DFT results

crystal & symmetry & case & functional & average volume per atom [Å^3/atom] & experiment \\
\hline
layered LiMoO2 & R-3m & - & DFT-HSE06 & 8.8 & - \\
Rb3Gd2O5 & P2/m & - & DFT-r2SCAN & 18.4 & - \\
Cs2Co2O3(O2) & P21/c & - & r²SCAN+U & 17.8 & - \\
TlLuO2 & P63/mmc & - & DFT-PBE & 16.6 & - \\
Ba2ScSbO6 & Fm-3m & - & DFT-PBE & 14.2 & - \\
U3CuSb5 & P63/mcm & - & r²SCAN+rVV10 & 24.7 & - \\
YFe4Ge2 & P42/mnm & no spin & DFT-r2SCAN & 13.7 & - \\
Li2SrCa2O4 & R-3m & - & DFT-r2SCAN & 12.7 & - \\
CaBeIrO5 & C2/c & - & DFT-r2SCAN & 11.0 & - \\
heazlewoodite (nickel subsulphide) & - & - & DFT-PBEsol & 12.8 & volume 13.60 Å³/atom (diffraction) \\
BaMn2GeAs & P4/mmm & - & DFT-PBE & 21.9 & - \\
Cr2TeO5 & P21/m & - & r²SCAN+U & 12.5 & - \\